Computed values

With DFT (PBEsol), we obtain for Bi2KNbO6 (R3, rhombohedral) (remark: doubtful) a hole eff. mass (directional harmonic avg.) of 3.843 m0. Calculations on As2GeS2Te2 (Pmm2, orthorhombic) with PET-OMat-S (machine-learned potential) yield a min. optical phonon freq. at Γ (imag. as negative) of -191.9 cm-1. Calculations on Al3Ni2Ru (P-3m1, trigonal) (-0.75% biaxial strain in the (11-20) plane) with HSEsol yield a V/N of 11.9 Å³ per atom. With HSE06 hybrid DFT, we obtain for Be2MgTe6Zn3 (P3m1, trigonal) a computed lowest direct bandgap of 2.595 eV and a hole eff. mass (directional harmonic avg.) of 0.353 m0. Calculations on Al3As3In2Sb2 (Imm2, orthorhombic) (+1.5% biaxial strain in the (001) plane, other dimensions held) with HSE06 hybrid DFT yield a computed E_gap of 0.93 eV. Calculations on LiBa2Fe2N3 (C2/c) with HSE06 hybrid DFT yield a V/N of 17.5 Å³ per atom. With DFT-LDA, we obtain for Ru2FeAl (Fm-3m) (-0.8% biaxial strain in the (110) plane) (remark: not the ground state) a V/N of 12.4 Å³ per atom. In the lab, unstrained Ti3Al (P63/mmc) shows a volume of 16.72 Å³/atom (300 K, diffraction). Calculations on Ti3Al (P63/mmc) (+1% biaxial strain in the (11-20) plane) with DFT (PBEsol) yield a V/N of 16.3 Å³ per atom. Calculations on AlCo3Mo2 (Cmmm, orthorhombic) (at 2 GPa) with vdW-DF-cx yield a density of states within about 0.2 eV of the Fermi energy of 0.793 states/eV per atom. With HSE06 hybrid DFT, we obtain for Cl6CsInPb (P312, trigonal) (-0.75% biaxial strain in the (0001) plane) a strain along the (0001) plane normal of 1.083 %. With DFT (PBEsol), we obtain for TaNi7 (Fm-3m) (remark: doubtful) a spin polarization near E_F of -17.52 % and a maximum site-projected spin moment of 0.232 μB. With r2SCAN meta-GGA, we obtain for BaLiBiTe3 (P21/m) a ρ of 5.797 g/cm3, an average nearest-neighbor distance of 3.029 angstrom, a length of lattice vector a of 9.483 angstrom, a lattice constant b of 4.588 angstrom, a c-axis lattice parameter of 10.03 angstrom and a β angle of the conventional unit cell of 104.8 deg. Calculations on B2FeW2 (P4/mbm, tetragonal) (+1% uniaxial strain along [001]) with PBEsol+SOC yield a computed E_gap of 0.00 eV. With PBEsol+DMFT, we obtain for CaCl4Pd (I4/mcm, tetragonal) (on the lattice of CaCuCl4) a max. long-lived d moment (PM state) of 0.042 μB and a max. instantaneous d moment of 0.805 μB. With MACE-MPA-0 (machine-learned potential), we obtain for Co3Pt2Si5 (C2/m) (remark: without LO-TO splitting) a highest phonon wavenumber at q = 0 (without LO–TO splitting) of 382 cm-1. With DFT (PBEsol), we obtain for NbRh6TiTl4 (Cmmm, orthorhombic) a bulk modulus B_0 of 152 GPa.